DFT results

MgZnO2 [R3m] (+2% biaxial strain in the (10-10) plane) was studied in PBE0@PBE, where its computed Eg (direct) equals 3.923 eV. In the lab, MgZnO2 (alloy, P63mc) shows a band gap of 4.5 eV (film).

ordered RuGe0.75Si0.25 [R3] (-1% biaxial strain parallel to (0001)) was studied in HSE06@PBE (remark: doubtful: the k-points may have missed a band edge, or a crossing of bands), where its computed bandgap equals 0.2 eV.

Within PBEsol, scandium orthoaluminate [R3] (ordered R3 structure with 62% unlike-atom pairs) is found to have a formation enthalpy of -3.3 eV/atom.

Within PBEsol, ordered Hf0.75Zr0.25O2 [P-4m2] is found to have a V/N of 11 Å³ per atom.

ordered AlP0.5As0.5 [P3m1] was studied in PBEsol, where its lowest zone-centre optic mode frequency (negative when imaginary) equals 48.50 cm-1, its mean high-frequency relative permittivity equals 8.900, its n∞ (orientational average) equals 2.983 and its extraordinary minus ordinary refractive index equals -0.002.

Within PBE+D3(BJ), LiBeAs [P4/nmm] is found to have an isotropic shear modulus μ (Hill approximation) of 41.14 GPa, a Young's modulus E in the Hill approximation of 101.1 GPa, an elastic modulus C11 of 173.4 GPa, an elastic modulus C12 of 5.73 GPa and an elastic modulus C13 of 24.52 GPa.

rocksalt tin(II) selenide [Fm-3m] (-1.2% biaxial strain parallel to (110)) was studied in LDA (remark: doubtful: so small a gap may close between the k-points), where its computed bandgap equals 0.0 eV. Measurements on unstrained SnSe (orthorhombic (GeS-type, Pnma)) find a band gap of 0.99 eV (single crystal, 20 K, x-polarised optical absorption).

Mg3BiPAs2 [P-6m2] (at 2 GPa) was studied in r2SCAN, where its V/N equals 28 Å³ per atom.

MoTaS4 [P-3m1] was studied in PBE+D3(BJ), where its formation enthalpy equals -1.1 eV/atom.

CsCl-type ZnMn was studied in SCAN, where its maximum site-projected spin moment equals 3.769 μB. When Mn0.50Zn0.50 (alloy, β1, CsCl type, Pm-3m) is measured, the ordered moment is 3.4 μB (for Mn, canted, total Mn moment, neutron diffraction).

Mo2Nb [Fmmm] was studied in vdW-DF-cx, where its speed of sound (shear waves, polycrystal) equals 3.278 km s⁻¹ and its ΘD (elastic) equals 432.4 K.

CuAl [R-3m] (uniaxial [0001] strain of +1.2%) was studied in rVV10 (remark: doubtful), where its uniaxial normal stress (compression negative) equals 2.306 GPa.

Pb2BaSb2 [Cmc21] was studied in PBE+D3 (remark: doubtful: it relaxed to a cell whose proportions differ from the given one's by over 8%), where its formation enthalpy equals -0.4 eV/atom.

cubic lead titanium oxide was studied in LDA (remark: doubtful), where its me* equals 0.67 m0.

titanium mononitride [Fm-3m] (in the ZrN lattice) was studied in MACE-MPA-0 (machine-learned potential) (remark: without LO-TO splitting), where its ω_max(Γ) equals 178 cm-1.

Within PBE, SnSi5 [P3m1] (remark: doubtful: the gap is so narrow that the bands may be inverted) is found to have a me* of 0.29 m0.